Calculated properties

Q: What does r2SCAN give for monoclinic lutetium oxide?
A: The average volume per atom is 13 A^3/atom.
Experimentally, Lu2O3 (I213) has a volume of 13.94 Å³/atom (diffraction).

Q: What does r2SCAN+U give for Ni₃Sb₄O₆F₆ (I4̄3m)?
A: The theoretical density is 5.45 g/cm³ and the E_hull (compound itself excluded from the hull) is -22 meV/atom.
In the lab, it shows a density of 5.501 g/cm³ (cubic, X-ray density).

Q: What does r2SCAN+U give for LiCaVO₄ (Cmcm)?
A: The net spin moment is 0.0 μB/atom.

Task: estimate the derived from G0W0 with the Bethe-Salpeter equation (from r2SCAN) result for Li2H2SeS (Pma2).
Answer: calculated absolute deviation of the optical gap from 5.2 eV 0.28 eV

Q: What does r2SCAN+rVV10 give for TcCo₃P₂ (Pmc2₁)?
A: The formation energy from the elements is -0.5 eV per atom.

Q: What does r2SCAN give for CsOCN (cesium cyanate) (Ima2)?
A: The theoretical density is 3.40 g/cm³, the E_hull (compound itself excluded from the hull) is -26 meV/atom and the cohesive energy is 5.07 eV per atom.

Q: What does HSEsol give for Cs₂KTlCl₆ (Fm3̄m)?
A: The average volume per atom is 33 A^3/atom.

Task: estimate the r2SCAN result for Li5Hg2As3Se12 (I-4).
Answer: theoretical density 4.81 g/cm³ and cohesive energy 2.72 eV per atom

Q: What does r2SCAN give for Rb₂CN₂ (rubidium carbodiimide) (C2/m)?
A: The thermal pressure coefficient at room temperature (r2SCAN) is 2.27 MPa/K.

Q: What does PBE give for GaV₄S₈ (R3m)?
A: The net spin moment is 0.0 μB/atom.
When it is measured, the saturation moment per atom is 0.06154 μB (single crystal, SQUID magnetization at 1 T along cubic <111>).

Task: estimate the r2SCAN result for Eu2SiO4 (P-3m1) (remark: the magnetic order is undecided).
Answer: maximum local moment m_max 6.85 Bohr magnetons, saturation magnetisation μ_0M_s 1.59 T, absolute DOS spin polarization at E_F 100 % and E(lowest non-FM order) − E(FM) 3 meV per magnetic atom
Experiment gives Eu2SiO4 (P21/c) an ordered moment of 6.45 μB (for Eu, saturation magnetization per Eu ion). Experiment gives Eu2SiO4 (orthorhombic, Pnma) a saturation moment per atom of 1.71 μB (powder, 0 K).

Task: estimate the evGW0 from r2SCAN result for Ba₄NI₄F (I222).
Answer: minimum vertical QP gap in eigenvalue-only self-consistent GW with fixed W (evGW0) 3.26 eV

Task: estimate the r2SCAN+rVV10 result for LuBiO₂Cl₂ (R3m).
Answer: net spin moment 0.0 μB/atom

Q: What does r2SCAN+D3 give for NaOH (sodium hydroxide) (R3m)?
A: The theoretical density is 2.32 g/cm³ and the E_hull (compound itself excluded from the hull) is 47 meV/atom.
When NaOH (Cmcm) is measured, the density is 2.03 g/cm³.

Q: What does r2SCAN+rVV10 give for ScNbI₇ (C2/m)?
A: The theoretical density is 5.18 g/cm³ and the cohesive energy is 3.28 eV per atom.

Task: estimate the r2SCAN result for Ta₂Ni₃Ir₂Pt (P2₁/m).
Answer: net spin moment 0.0 μB/atom